At the GFN1-xTB (tight binding) level, WMo₂VS₈ (space group Pmm2) shows a density of states within about 0.4 eV of the Fermi level of 0.440 states/eV per atom.

According to r2SCAN, W₃ReO₁₂ (space group Im3̄m) (remark: doubtful) has a density of states within about 0.4 eV of the Fermi level of 0.130 states/eV per atom.

According to r2SCAN, WTi3O8 (space group C2/m) (+2% biaxial strain in the (001) plane) (remark: doubtful: the average over energy may be far from the value at the Fermi level itself, and can even change the other way) has a density of states within about 0.4 eV of the Fermi level of 0.368 states/eV per atom and a spin polarisation near the Fermi level of 63.63 %.

According to PBEsol, TaNbW₂Si₈ (space group Cmmm) (Cmmm atomic arrangement with 50% mixed pairs) has a density of states within about 0.4 eV of the Fermi level of 0.245 states/eV per atom and an energy relative to the Cmm2 order with 50% unlike pairs of 2.406 meV/atom.

According to LDA, Ag₂CuAl (space group Cm) (Cm atomic arrangement with 100% mixed pairs) has a density of states within about 0.4 eV of the Fermi level of 0.273 states/eV per atom.

According to r2SCAN, WMoN₂ (space group Cc) (-2% (001) biaxial strain) has a density of states within about 0.4 eV of the Fermi level of 0.357 states/eV per atom, an energy relative to the unstrained cell of 14.03 meV/atom and a mean in-plane stress, positive in tension of -11.00 GPa.

According to rev-vdW-DF2, Sn₃Si₃C₄Ge₂ (space group P3m1) (ε_[11̄00] = -0.5%, uniaxial) has a density of states within about 0.4 eV of the Fermi level of 0.150 states/eV per atom, an energy relative to the unstrained cell of 0.162 meV/atom and a uniaxial stress, positive in tension of -0.685 GPa.

At the revPBE level, VNi₄Si₁₀ (space group R3̄m) shows a density of states within about 0.4 eV of the Fermi level of 0.351 states/eV per atom.

According to rev-vdW-DF2, W3SnS6Se2 (space group Pm) has a density of states within about 0.4 eV of the Fermi level of 0.187 states/eV per atom.

According to AM05, Ag9InSbBi (space group P3m1) has a density of states within about 0.4 eV of the Fermi level of 0.292 states/eV per atom.

At the r2SCAN level, Sn (space group Pm3̄m) shows a density of states within about 0.4 eV of the Fermi level of 0.549 states/eV per atom.

In the lab, unstrained YMn6Sn6 (P6/mmm) shows an ordered moment of 2.25 μB (for Mn, 2 K, neutron diffraction). According to PBE, YMn₆Sn₆ (space group P6/mmm) (ε_[0001] = +1.2%, uniaxial) has a density of states within about 0.4 eV of the Fermi level of 0.595 states/eV per atom, a spin polarisation near the Fermi level of -17.93 %, a largest spin moment on one atom of 2.387 μB, an energy relative to the unstrained cell of 1.590 meV/atom and a uniaxial stress, positive in tension of 2.456 GPa.

Measurements on PtFe (P4/mmm) find an ordered moment of 2.8 μB (for Fe, by neutron diffraction, on a bulk sample). At the LDA level, fct PtFe shows a density of states within about 0.4 eV of the Fermi level of 1.329 states/eV per atom and a largest spin moment on one atom of 2.756 μB.

According to PBEsol, Ti₄Co₇Ge₆ (space group Im3̄m) (under 6 GPa) (remark: doubtful) has a density of states within about 0.4 eV of the Fermi level of 0.593 states/eV per atom.

Experimentally, TiFe2 (P63/mmc) has an ordered moment of 1.4 μB (for Fe, the largest, on the 6h site, at 4 K). At the PBEsol level, C14 Laves phase TiFe2 (space group P63/mmc) (-2.4% biaxial strain in the (0001) plane) shows a density of states within about 0.4 eV of the Fermi level of 1.202 states/eV per atom, a spin polarisation near the Fermi level of -2.29 % and a largest spin moment on one atom of 0.599 μB.

According to rVV10, Ni₃AgN (space group Pm3̄m) has a density of states within about 0.4 eV of the Fermi level of 0.903 states/eV per atom.